DFT results

At the SevenNet-l3i5 (machine-learned potential) level, Ta2MnPt9 (space group P4/mmm) shows an elastic constant C44 of 58.94 GPa, a ν_VRH of 0.381, an isotropic aggregate V_P of 4.034 km s⁻¹, a polycrystalline transverse sound velocity of 1.770 km s⁻¹ and an elastic-constant Debye temperature T_D of 236.4 K.
At the PBEsol level, NbTaAl (space group P63/mmc) shows a theoretical band-gap energy of 0.0 eV.
According to r2SCAN, ordered K0.6Na0.4Br (space group I4/mmm) has a cell volume per atom of 32 A^3/atom.
At the MACE-MPA-0 (machine-learned potential) level, Ti4CuNi (space group P4/mmm) (remark: without LO-TO splitting) shows a top zone-centre optical mode of 297 cm-1.
According to LDA, Ca2MgAg4Ga3 (space group P-4m2) has a cell volume per atom of 20 A^3/atom.
At the MACE-MPA-0+D3(BJ) (machine-learned potential) level, Sr4PBiSe (space group I4mm) shows a formation energy from the elements of -1.1 eV/atom.
According to PBEsol, Ba2Cu2Cd2S5 (space group C2/m) has a formation energy from the elements of -1.1 eV/atom.
According to HSE06, hP12-WB2 has a theoretical band-gap energy of 0.0 eV. As measured, WB2 (P63/mmc) has a band gap of 0 eV (metallic, no gap).
At the r2SCAN level, Cu2Sn2Te3 (space group P21/c) shows a D(E) averaged from about 0.4 eV below to about 0.4 eV above E_F of 0.234 states/eV per atom.
According to EAM (force field), FeCo10Ni (space group Pmm2) has a VRH shear modulus G of 62.81 GPa, a modulus of elasticity (Hill average) of 168.9 GPa, a ν_VRH of 0.345, an isotropic aggregate V_P of 5.503 km s⁻¹, a polycrystalline transverse sound velocity of 2.679 km s⁻¹ and an elastic-constant Debye temperature T_D of 401.4 K.
According to MACE-MPA-0 (machine-learned potential), Cu2PbGeS2Se2 (space group C2) has a VRH shear modulus G of 9.88 GPa, a modulus of elasticity (Hill average) of 27.58 GPa, a ν_VRH of 0.396, an isotropic aggregate V_P of 3.162 km s⁻¹, a polycrystalline transverse sound velocity of 1.312 km s⁻¹ and an elastic-constant Debye temperature T_D of 155.9 K.
At the HSE06 level, Sr2Ag2SeTeF2 (space group Cmm2) shows a theoretical band-gap energy of 2.0 eV.
According to TASK, Sb4TeSe3Cl4 (space group P3m1) (biaxially strained by -2.4% in the (0001) plane, cell otherwise fixed) has an average electron effective mass of 0.28 mₑ.
At the r2SCAN level, CsHgAlF6 (space group P312) shows a formation energy from the elements of -3.0 eV/atom.
At the r2SCAN level, BaAg2Si (space group R3m) shows a D(E) averaged from about 0.2 eV below to about 0.2 eV above E_F of 0.551 states/eV per atom and an average Fermi velocity of 4.231 10⁵ m/s.
According to r2SCAN, LaMnAl6 (space group P4/mmm) (AFM stacking of FM (110) layers) has a theoretical band-gap energy of 0.0 eV.